Computed values

r2SCAN run on ZrGeO4 (I4_1md, #109) (remark: without LO-TO splitting) finished: highest Γ-point phonon frequency = 830 cm^-1 [expt.: ZrGeO4 (I41/a): highest zone-centre phonon 802 cm⁻¹ (powder, Raman spectroscopy)]
HSE06 run on Sr2Au (Pnnm), +1.2% biaxial strain in the (010) plane (remark: without LO-TO splitting) finished: highest Γ-point phonon frequency = 125 cm^-1
PBEsol run on open-framework Si (Si24), +1.6% uniaxial strain along [010] (remark: without LO-TO splitting) finished: highest Γ-point phonon frequency = 517 cm^-1 [expt.: unstrained Si (diamond, Fd-3m): highest zone-centre phonon 519.5 cm⁻¹ (Raman)]
SevenNet-l3i5 (machine-learned potential) run on HfZr2TiN4 (Pmm2) (remark: without LO-TO splitting) finished: highest Γ-point phonon frequency = 752 cm^-1
MACE-MPA-0 (machine-learned potential) run on HfZrV10 (C2/m, #12), +1.6% biaxial strain in the (001) plane, other dimensions held (remark: without LO-TO splitting) finished: highest Γ-point phonon frequency = 248 cm^-1
PBEsol run on HfSiGe2O8 (Pmmm, #47) (remark: without LO-TO splitting) finished: highest Γ-point phonon frequency = 902 cm^-1
MACE-MPA-0 (machine-learned potential) run on AgNbMoAl (P4mm, #99) (remark: without LO-TO splitting) finished: highest Γ-point phonon frequency = 218 cm^-1
SevenNet-l3i5 (machine-learned potential) run on MgZnSe2 (R3m) (remark: without LO-TO splitting) finished: highest Γ-point phonon frequency = 276 cm^-1
PBEsol run on Cu3TaS2Te2 (Cmm2, #35), +3% uniaxial strain along [010], other dimensions held (remark: without LO-TO splitting) finished: highest Γ-point phonon frequency = 404 cm^-1
PBEsol run on MgHgSi2P4 (I-4, #82) (remark: without LO-TO splitting) finished: highest Γ-point phonon frequency = 477 cm^-1
HISS run on InSnSb2 (Cmmm, #65) (remark: without LO-TO splitting) finished: highest Γ-point phonon frequency = 129 cm^-1
r²SCAN+D3(BJ)-ATM run on Hf3SnO8 (I-42m, #121), +1.2% biaxial strain in the (001) plane (remark: without LO-TO splitting) finished: highest Γ-point phonon frequency = 712 cm^-1
PBEsol run on Ba3PdO4 (I4/mmm, #139) (remark: without LO-TO splitting) finished: highest Γ-point phonon frequency = 593 cm^-1
r2SCAN run on K2AsF5 (I4mm) (remark: without LO-TO splitting) finished: highest Γ-point phonon frequency = 621 cm^-1
PBEsol run on RbK3S2 (P-4m2, #115) (remark: without LO-TO splitting) finished: highest Γ-point phonon frequency = 186 cm^-1
PBEsol run on Sr4OSe3 (P4/mmm, #123) (remark: without LO-TO splitting) finished: highest Γ-point phonon frequency = 302 cm^-1